First-principles data

compound  space group  case  functional  average volume per atom [Å3/atom]  measured
TaN  P-62m  +0.75% biaxial strain in the (10-10) plane  GGA-PBE  11.7  unstrained TaN (P-62m): volume 11.34 Å³/atom (diffraction)